* (114)-oriented Li₂Ti₃Pt₂AuIn₃ surface [I-4m2, #119]: DFT-r2SCAN (remark: may be polar) surface energy 1.60 J/m²
* Li3Mn4As4 [P-42m]: DFT-r2SCAN formation energy -0.60 eV per atom
* LiBiCl₄ [I4₁/a, #88]: an optimally tuned hybrid (PBE-based, with a spin-orbit correction) calculated excess of the least direct gap over the band gap, by the optimally tuned hybrid 0.00 eV
* YBO3 [R-3c]: DFT-r2SCAN bulk modulus 148 GPa [experiment: YBO3 (monoclinic pseudo-vaterite, C2/c): bulk modulus = 164 GPa (high-pressure powder XRD)]